Computed values

## wurtzite indium mononitride [P63mc], +4.5% equibiaxial strain in (0001)
PET-OMAD-S (machine-learned potential) results
volume: 16.3 Å³ per atom
experimental value: unstrained InN (P63mc): volume 15.39 Å³/atom (diffraction)